DFT results

With DFT-r2SCAN, we obtain for triclinic ScBr2Cl (P1, no. 1) (remark: doubtful: it includes the strain energy of another functional's geometry) a formation enthalpy of -2.2 eV per atom.

With DFT (LDA), we obtain for trigonal CdSnF6 (cadmium tin fluoride) (P312, no. 149) a formation enthalpy of -2.4 eV per atom.

Calculations on B2 TiIr with DFT-PBEsol (remark: doubtful) yield an average vF of 2.996 10⁵ m/s.

Calculations on orthorhombic Sr2LiSi (strontium lithium silicide) (Amm2, no. 38) (on the lattice of Sr2CuSi) with DFT-PBEsol yield a λe-ph of 0.486 and an electron mean free path (EMFP) at 300 K of 2.849 nm.

Calculations on orthorhombic Ti2C (titanium carbide) (Cmcm, no. 63) (on the lattice of Ti2O) with DFT-PBEsol yield a ρ(300 K) of 23 micro-ohm cm.

Calculations on orthorhombic W-Al compound WAl2 (Cmcm, no. 63) (at 6 GPa) with DFT-r2SCAN yield a lowest optical phonon frequency at Γ (imaginary shown as negative) of 134.6 1/cm.

Calculations on trigonal Sr-Ca-Pd-Ga compound SrCaPd2Ga2 (P-3m1, no. 164) with r2SCAN+SOC yield an average DOS within approximately ±0.2 eV of the Fermi level of 0.586 states/eV per atom.

With DFT (LDA), we obtain for rhombohedral ordered Sr2Ge0.5Sn0.5 (R-3m, no. 166) a Hill shear modulus of 17.36 GPa, an isotropic Young's modulus in the Voigt–Reuss–Hill (VRH) scheme of 43.82 GPa, a C11 of 52.14 GPa, a C12 of 18.73 GPa and a C13 of 21.14 GPa.

Calculations on orthorhombic W-Mo compound WMo2 (Fmmm, no. 69) with DFT-PBEsol (remark: without LO-TO splitting) yield a maximum zone-center phonon frequency (no LO-TO splitting) of 242 1/cm.

With rVV10, we obtain for PtF2Br2 (Cmmm) (remark: doubtful: the gap is so narrow that the bands may be crossed or inverted) a calculated bandgap of 0.0 eV.

Calculations on cubic CuO (copper oxide) (F-43m, no. 216) (+1.2% uniaxial strain along [110]) with MACE-MPA-0 (machine-learned potential) yield an elastic strain energy of 0.051 meV atom⁻¹ and an applied uniaxial stress (σ > 0 for tension) of 0.039 GPa.

Calculations on rhombohedral Co4Sb4TeSe3 (R3, no. 146) with vdW-DF yield a hole effective mass mh* harmonically averaged over directions of 0.424 m_0.

Calculations on rhombohedral Cd4Zn3S5Te2 (R3m, no. 160) (-1% biaxial strain in the (0001) plane) with r2SCAN+rVV10 yield an elastic strain energy of 1.513 meV atom⁻¹ and an avg. in-plane stress (+ = tension) of -0.985 GPa.

Calculations on AlB5N6 (P3m1) with r2SCAN-L yield a volume per atom of 7 Å³/atom.

With DFT-PBEsol, we obtain for trigonal Li-Ce-Bi compound Li3CeBi2 (P-3m1, no. 164) (-0.75% biaxial strain in the (10-10) plane) a net spin moment of 0.2 μB per atom.

Calculations on tetragonal V-W compound V2W (I4/mmm, no. 139) (on the lattice of Nb2W) with TM yield an average DOS within approximately ±0.2 eV of the Fermi level of 1.520 states/eV per atom and an average vF of 2.996 10⁵ m/s.

With DFT-HSE06, we obtain for cubic Nb-V-Mo compound Nb2VMo (Fm-3m, no. 225) (remark: without LO-TO splitting) a maximum zone-center phonon frequency (no LO-TO splitting) of 255 1/cm.

With rSCAN, we obtain for trigonal PtCuSb2 (platinum copper antimonide) (P-3m1, no. 164) (on the lattice of NiCuSb2) an average DOS within approximately ±0.2 eV of the Fermi level of 0.314 states/eV per atom.

With MACE-MPA-0 (machine-learned potential), we obtain for orthorhombic InGa6P7 (indium gallium phosphide) (Imm2, no. 44) an incompressibility of 78 GPa.

Calculations on tetragonal Ba-Mg compound Ba4Mg (I4/m, no. 87) with DFT-r2SCAN yield a volume per atom of 56 Å³/atom.

In experiments on ZnS (phase not stated), the band gap is 3.54 eV (300 K, direct). With RS-DDH+SOC, we obtain for tetragonal ZnS (zinc sulfide) (I4/m, no. 87) a calculated bandgap of 3.8 eV.

With MACE-MPA-0 (machine-learned potential), we obtain for rhombohedral Ag2CaSrCl6 (silver calcium strontium chloride) (R3, no. 146) a lowest optical phonon frequency at Γ (imaginary shown as negative) of 37.62 1/cm.

When PbO (P4/nmm) is measured, the volume is 19.84 Å³/atom (diffraction). Calculations on cubic PbO (lead oxide) (P2_13, no. 198) with DFT-r2SCAN yield a volume per atom of 20 Å³/atom.

Calculations on monoclinic BaSrAg2SbAs (C2/m, no. 12) with DFT-PBEsol (remark: doubtful: it relaxed to a cell whose proportions differ from the given one's by over 8%) yield a formation enthalpy of -0.8 eV per atom.

With DFT (LDA), we obtain for trigonal PbGe3C2 (P3m1, no. 156) (at 5 GPa) (remark: without LO-TO splitting) a maximum zone-center phonon frequency (no LO-TO splitting) of 693 1/cm.

With DFT-HSE06, we obtain for triclinic CsNbOBrCl3 (P1, no. 1) (on the lattice of CsVOBrCl3) a lowest optical phonon frequency at Γ (imaginary shown as negative) of 31.02 1/cm.

Calculations on tetragonal Ca2MgNAs (P4/mmm, no. 123) with DFT-PBEsol yield an incompressibility of 73 GPa.

With DFT-PBEsol, we obtain for L12 Mn3Ge (Pm-3m, no. 221) (+2.4% uniaxial strain along [001]) (remark: without LO-TO splitting) a maximum zone-center phonon frequency (no LO-TO splitting) of 307 1/cm.

With DFT-HSE06, we obtain for Cu2HgSiSeS2Te (Cm) (-1.5% uniaxial strain along [100]) a lattice constant a of 8.053 Å, a unit-cell edge length b of 8.059 Å, a c lattice constant of 6.762 Å, a density of 5.824 g/cm3, an average nearest-neighbor distance ⟨dNN⟩ of 2.312 Å and a shortest Se nearest-neighbour distance of 2.291 Å.

With PET-OMAD-S (machine-learned potential), we obtain for LiZrRuAs (F-43m) a Hill shear modulus of 54.25 GPa, an isotropic Young's modulus in the Voigt–Reuss–Hill (VRH) scheme of 144.6 GPa, a C11 of 184.6 GPa, a C12 of 124.1 GPa, a C44 of 80.19 GPa and a Poisson's ratio (Voigt–Reuss–Hill average) of 0.333.

Calculations on triclinic B6AsP3Sb2 (P1, no. 1) with HSE12s yield a calculated bandgap of 1.2 eV.

Calculations on monoclinic Ca2SiSe5 (Cm, no. 8) with DFT-PBEsol yield a Hill shear modulus of 10.62 GPa, an isotropic Young's modulus in the Voigt–Reuss–Hill (VRH) scheme of 28.98 GPa, a Poisson's ratio (Voigt–Reuss–Hill average) of 0.365, a longitudinal sound speed in the polycrystalline material of 3.491 km/s and a polycrystalline transverse sound velocity of 1.609 km/s.